According to r²SCAN, Mg₂O₈Pt₃ (space group R3̄m, no. 166) has a modulus of elasticity in shear of 43 GPa and an E of 119 GPa.

At the HSE level, Ca3TeO6 (space group P21/c) shows a formation energy from the elements of -2.43 eV per atom.

According to r²SCAN, O₉V₅ (space group P1̄, no. 2) has a cell volume per atom of 10.8 A^3/atom.

At the r²SCAN level, CdK₂O₂ (space group C2/c, no. 15) shows a cell volume per atom of 19.4 A^3/atom. Experimentally, CdK2O2 (Pbcn) has a volume of 19.20 Å³/atom (diffraction).

According to r²SCAN, K₂O₄SnSr(100) surface (space group I4̄, no. 82) has a molecular H₂ adsorption energy (DFT, r2SCAN) of -0.18 eV.

At the r²SCAN level, SeTeW (space group P6₃mc, no. 186) shows a r2SCAN-calculated ε_inf of 13.26.

According to r2SCAN+rVV10, a neutral Te vacancy in CdMnTe2 (space group P-4m2) has a net moment change per monovacancy (ΔM_vac) of 0.00 Bohr magnetons.

At the r²SCAN level, CoCuRu (space group P3m1, no. 156) shows a cell volume per atom of 12.2 A^3/atom.

According to r²SCAN, N₃O₂TaTi₂(010) surface (space group Cmcm, no. 63) has a surface energy of 0.95 J m-2.

At the r2SCAN+U level, K₂Ni₂O₃ (space group I2₁3, no. 199) shows a formation energy from the elements of -1.12 eV per atom.

At the the study of doping limits (r2SCAN, against HSE06's band edges) level, GeLi₂MgTe₄ (space group Pmn2₁, no. 31) shows a p-type Fermi level limit above Ev of 0.59 eV, an n-type pinning energy below the CBM of 0.45 eV and a minimum of the electron and hole doping limits of 0.45 eV.

According to r2SCAN+rVV10, Tl6HgMoP8O16F16 (space group C2/m) has a formation energy from the elements of -2.23 eV per atom.

At the r2SCAN+rVV10 level, Ag₁₃Cu₄I₁₅Te₃(201) surface (space group Pmm2, no. 25) (remark: perhaps lowered by a distortion) shows a surface energy of 0.20 J m-2.

At the G0W0@r2SCAN level, Al₃BaLiN₄ (space group P4₂/m, no. 84) shows a computed smallest vertical QP gap minus fundamental QP gap (G₀W₀ without e–h interaction) of 0.15 eV.

According to r2SCAN+U, As₁₆Ba₇CuFe₈O₄₄ (space group P1, no. 1) (remark: the magnetic order is undecided) has a largest local moment of 3.73 Bohr magnetons, a μ_0M_s of 0.01 T and a ferromagnetic stabilization energy relative to the lowest competing magnetic order of -155 meV per magnetic atom.

At the r²SCAN level, CsS₂Se₃Ta₂TeW (space group Cm, no. 8) shows a cell volume per atom of 28.2 A^3/atom.